Computed values

[r2SCAN+D3(BJ)] NbW3S2Se6 (space group P3m1), +3.6% biaxial strain in the (0001) plane: near-Fermi-level density of states (DOS, window half-width ≈ 0.4 eV) = 0.217 states/eV per atom, strain-induced change in total energy = 38.28 meV/atom, mean in-plane stress (negative in compression) = 7.977 GPa
[DFT (r2SCAN)] hcp Pd (space group P63/mmc): lowest zone-center optical phonon frequency (negative if imaginary) = 62.60 cm-1
[PBE+D3] Al3As2P (space group P3m1): directionally averaged hole effective mass (harmonic mean) = 0.271 mₑ, isotropic shear modulus μ (Hill approximation) = 43.28 GPa, E_Hill = 108.7 GPa, elastic constant C11 = 140.2 GPa, elastic constant C12 = 45.69 GPa
[DFT (r2SCAN)] Hf6O (space group P-31c), +2% biaxial strain in the (0001) plane (remark: doubtful): strain-induced change in total energy = 13.17 meV/atom
[DFT (PBEsol)] SnWO5 (space group Pm) (remark: doubtful): directionally averaged hole effective mass (harmonic mean) = 2.117 mₑ
[DFT-LDA] InGa3Al2N6 (space group P3m1): electron effective mass = 0.19 mₑ
[DFT (r2SCAN)] CsKCdSe2 (space group P-4m2) (remark: without LO-TO splitting): highest Γ-point phonon frequency = 142 cm-1
[PBE+D3(BJ)] ordered W0.5Mo0.5Se2 (space group Pmma), -1% biaxial strain in the (100) plane: volume = 19.4 Å^3/atom
[DFT (PBE)] MnGa2Se4 (manganese gallium selenide) (space group I-42m): largest single-site spin moment (m_max) = 4.177 μB [lab value: MnGa2Se4 (I-4): ordered moment = 4.8 μB (for Mn, neutron powder diffraction at 4.2 and 3 K)]
[EAM (force field)] Ag2Cu2Al (space group R3m), +1.6% biaxial strain in the (0001) plane, other dimensions held: strain-induced change in total energy = 5.997 meV/atom, mean in-plane stress (negative in compression) = 3.778 GPa
[DFT (PBE)] ScCoNiSi3 (space group I4/mmm): magnetic moment per atom = 0.00 μ_B/atom
[DFT (PBE)] PtFeCo3Ni3 (space group P4mm), -1% biaxial strain in the (001) plane: magnetic moment per atom = 1.25 μ_B/atom